Compound & Symmetry & System & measured & Functional & Remark & Result \\
\hline
NbTa3C2 & C2/m & - & - & r2SCAN & - & lattice constant a 9.905 Å; lattice parameter b 6.239 Å; lattice parameter c 7.327 Å; mass density 13.13 g cm⁻³; ⟨d$_{NN}$⟩ 2.191 Å; lattice parameter β (conventional cell) 132.5 deg \\
CaAgAuSiTe3Se & P1 & - & - & SCAN & - & calculated band gap E$_g$ 1.28 eV \\
orthorhombic Cr$_3$Mo$_5$ & No. 65 & - & - & MACE-MPA-0 (machine-learned potential) & - & V/N 14.2 Å³ per atom \\
CoPt12Ni3 & P4/mmm & on the lattice of CoPt12Pd3 & - & PBEsol & - & ⟨d$_{NN}$⟩ 2.742 Å; average nearest-neighbor distance at the 12-coordinate Ni site 2.747 Å \\
cubic Ba$_2$O$_6$ScSr & No. 225 & at 8 GPa & - & PBEsol & - & D(E) averaged from about 0.2 eV below to about 0.2 eV above E$_F$ 1.290 states/eV per atom \\
monoclinic Ge$_2$SbSeTe$_2$ & No. 6 & - & - & LDA & - & calculated band gap E$_g$ 0.00 eV \\
orthorhombic O$_4$PtTi & No. 44 & - & - & HSE06+D3(BJ) & doubtful: it includes the strain energy of another functional's geometry & ΔE$_f$ -1.83 eV/atom \\
cubic Ni$_3$W & No. 223 & - & - & HSE06 & - & calculated band gap E$_g$ 0.00 eV \\
monoclinic NbSe$_3$TeZr & No. 6 & - & - & r2SCAN+rVV10 & - & lattice constant a 6.370 Å; lattice parameter b 3.669 Å; lattice parameter c 12.75 Å; mass density 6.114 g cm⁻³; ⟨d$_{NN}$⟩ 2.661 Å; lattice parameter β (conventional cell) 90.07 deg \\
monoclinic Hf$_2$IrO$_8$Ti & No. 12 & - & - & r2SCAN & - & D(E) averaged from about 0.4 eV below to about 0.4 eV above E$_F$ 0.202 states/eV per atom; electron spin polarization in an energy window around E$_F$ -71.89 %; largest atomic spin magnetic moment 0.653 μ_B \\
tetragonal IrNi$_8$ & No. 139 & - & - & r2SCAN & - & C13 179.0 GPa; C33 323.1 GPa; C44 146.9 GPa; largest atomic spin magnetic moment 0.935 μ_B; isotropic Poisson ratio (VRH) 0.293; longitudinal wave speed c$_L$ in a polycrystal 5.830 km s⁻¹ \\
monoclinic CrN$_6$Zr$_5$ & No. 12 & on the lattice of Ti5CrN6 & - & vdW-DF2 & - & D(E) averaged from about 0.4 eV below to about 0.4 eV above E$_F$ 0.446 states/eV per atom \\
ZrVMo2N4 & P3m1 & - & - & PET-MAD-S 1.6 (machine-learned potential) & - & bulk modulus K 282 GPa \\
cubic Co$_7$Ni & No. 225 & - & - & r2SCAN & - & ΔE$_f$ -0.02 eV/atom \\
rhombohedral Al$_3$AsB$_4$N$_6$ & No. 160 & - & - & PBEsol & - & ΔE$_f$ -0.80 eV/atom \\
tetragonal Co$_2$GeNb$_2$Si & No. 115 & - & - & MACE-MPA-0 (machine-learned potential) & - & ΔE$_f$ -0.46 eV/atom \\
monoclinic Ca$_3$Ni$_2$Sr$_2$ & No. 12 & - & - & PET-OMat-S (machine-learned potential) & without LO-TO splitting & highest optical phonon frequency at Γ 190 cm^-1 \\
orthorhombic Cu$_3$NiPt$_2$ & No. 47 & - & - & HSE12s & - & calculated band gap E$_g$ 0.00 eV \\
tetragonal GeSc$_2$Te$_4$ & No. 82 & - & - & PBEsol & - & V/N 35.2 Å³ per atom \\
rock-salt TlCl & Fm-3m & -1% biaxial strain in the (110) plane & unstrained TlCl (Pm-3m): smallest direct gap = 3.42 eV & GW (G₀W₀@r2SCAN) & - & calculated smallest valence-to-conduction band gap at the same k-point 3.672 eV \\
triclinic C$_6$H$_{12}$S$_2$ & No. 2 & at 0.5 GPa & - & r2SCAN+D3(BJ) & - & V/N 9.4 Å³ per atom \\
rhombohedral TaTi$_3$V$_6$W$_2$ & No. 166 & R-3m order with 12% unlike pairs & - & PBEsol & - & V/N 15.0 Å³ per atom \\
tetragonal Al$_4$Ni$_5$W & No. 123 & -1.5% biaxial strain in the (001) plane & - & PET-MAD-S 1.6 (machine-learned potential) & - & strain energy per atom 2.731 meV/atom; average in-plane stress (tensile positive) -2.408 GPa \\
monoclinic Cu$_2$GeS$_3$ & - & -1% biaxial strain in the (100) plane & - & r2SCAN & - & electron effective mass m* 0.14 m₀ \\
rhombohedral Ir$_3$Zn$_4$ & No. 166 & - & - & OFR2 & - & D(E) averaged from about 0.2 eV below to about 0.2 eV above E$_F$ 0.647 states/eV per atom \\
TaO2 & R-3m & - & - & BEEF-vdW & doubtful: it relaxed to a cell whose proportions differ from the given one's by over 8% & D(E) averaged from about 0.2 eV below to about 0.2 eV above E$_F$ 0.747 states/eV per atom \\
tetragonal CoGe$_2$V & No. 129 & - & - & PBEsol & - & ΔE$_f$ -0.24 eV/atom \\
tetragonal AlCu$_2$GaS$_4$ & No. 82 & +1.5% uniaxial strain along [110] & - & SevenNet-0+D3(BJ) (machine-learned potential) & - & V/N 18.2 Å³ per atom \\
orthorhombic ordered Mg$_{0.25}$Cd$_{0.75}$Te & No. 42 & - & - & DD-RSH-CAM & - & calculated band gap E$_g$ 2.09 eV \\
monoclinic AcLaSeTe$_3$Tl$_2$ & No. 12 & +1% biaxial strain in the (001) plane & - & PET-OMat-S (machine-learned potential) & - & strain energy per atom 1.124 meV/atom; average in-plane stress (tensile positive) 0.453 GPa \\
Heusler AlCo$_2$Ta & - & - & ordered moment = 0.75 μB (for Co) & PBEsol & - & D(E) averaged from about 0.2 eV below to about 0.2 eV above E$_F$ 0.466 states/eV per atom; average v$_F$ 2.791 10⁵ m/s; electron spin polarization in an energy window around E$_F$ 10.87 %; largest atomic spin magnetic moment 0.970 μ_B; magnetocrystalline anisotropy energy E$_{MCA}$ (positive favors an easy axis) 0.000 meV/atom; MAE density (easy axis if positive) 0.000 MJ/m³ \\
orthorhombic In$_2$S$_5$Sr$_2$ & No. 46 & - & - & r2SCAN & - & electron effective mass m* 0.32 m₀ \\